Simulation summary

MACE-MPA-0 (machine-learned potential) gives La<sub>3</sub>YIn<sub>4</sub>S<sub>12</sub> [Pm] a ΔE<sub>f</sub> of -1.33 eV atom⁻¹.
DFT (LDA) predicts that ScHfO<sub>2</sub> [P6<sub>3</sub>/mmc] has a ΔE<sub>f</sub> of -3.02 eV atom⁻¹.
hybrid DFT (HSE06) gives B<sub>7</sub>NSb<sub>6</sub> [I-4m2] a ΔE<sub>f</sub> of 0.55 eV atom⁻¹.
PET-OMat-S (machine-learned potential) predicts that SrPd<sub>4</sub>In [F-43m] has a ΔE<sub>f</sub> of -0.51 eV atom⁻¹.
r²SCAN+rVV10 predicts that W4SeTe7 [Cm] has a ΔE<sub>f</sub> of -0.14 eV atom⁻¹.
MACE-MPA-0 (machine-learned potential) predicts that Sc<sub>2</sub>CoPd [P4/mmm] has a ΔE<sub>f</sub> of -0.65 eV atom⁻¹.
PET-OMat-S+D3(BJ) (machine-learned potential) predicts that ZrSe<sub>2</sub>I<sub>2</sub> [C2/m] has a ΔE<sub>f</sub> of -1.08 eV atom⁻¹.
DFT-PBEsol predicts that Sc<sub>8</sub>Se<sub>7</sub>S<sub>5</sub> [C2] has a ΔE<sub>f</sub> of -1.83 eV atom⁻¹.
hybrid DFT (HSE06) gives Hf2ZrMoSe8 [C2/m] (remark: not the ground state; doubtful: it includes the strain energy of another functional's geometry) a ΔE<sub>f</sub> of -1.22 eV atom⁻¹.
OFR2 predicts that MoSi4C5 [P3m1] has a ΔE<sub>f</sub> of -0.05 eV atom⁻¹.
DFT (LDA) gives In3VSe4 [I-43m] a ΔE<sub>f</sub> of -0.41 eV atom⁻¹.
BLYP gives Pd<sub>2</sub>AgSn<sub>2</sub> [P3m1] a ΔE<sub>f</sub> of -0.26 eV atom⁻¹.
DFT-PBEsol predicts that ScZrNi<sub>4</sub>Al<sub>2</sub> [P-6m2] has a ΔE<sub>f</sub> of -0.62 eV atom⁻¹.
DFT (LDA) predicts that magnesium hafnate [R-3] (remark: doubtful: it includes the strain energy of another functional's geometry) has a ΔE<sub>f</sub> of -3.58 eV atom⁻¹.
PET-OMat-S (machine-learned potential) gives Ta<sub>2</sub>WTi<sub>2</sub> [I4mm] a ΔE<sub>f</sub> of 0.06 eV atom⁻¹.
hybrid DFT (HSE06) predicts that L12 Pt<sub>3</sub>Sn [Pm-3m] has a ΔE<sub>f</sub> of -0.55 eV atom⁻¹. In the lab, it shows a formation enthalpy of -200.8 kJ/mol (298 K, direct calorimetry).
OFR2 gives Ta<sub>2</sub>GeP [Pc] a ΔE<sub>f</sub> of -0.48 eV atom⁻¹.
SOGGA predicts that Ti<sub>2</sub>Zr<sub>3</sub>WC<sub>3</sub> [P3m1] has a ΔE<sub>f</sub> of -0.51 eV atom⁻¹.
DFT (r2SCAN) predicts that PbZn3Hg2S5Se [Cm] has a ΔE<sub>f</sub> of -0.62 eV atom⁻¹.
rSCAN predicts that LiIBr₂ [P6₃/mmc, hexagonal] (remark: doubtful: it includes the strain energy of another functional's geometry) has a ΔE<sub>f</sub> of -1.01 eV atom⁻¹.
PBEsol+D3(BJ) predicts that copper aluminum disulfide [P6<sub>3</sub>/mmc] has a ΔE<sub>f</sub> of -0.77 eV atom⁻¹.
hybrid DFT (HSE06) gives ScBiS<sub>3</sub> [R3c] a ΔE<sub>f</sub> of -1.23 eV atom⁻¹.
MACE-MPA-0 (machine-learned potential) predicts that SrLaIr [Cmcm] has a ΔE<sub>f</sub> of -0.44 eV atom⁻¹.
DFT (r2SCAN) gives MgCdZnTe2Se [C2] a ΔE<sub>f</sub> of -0.80 eV atom⁻¹.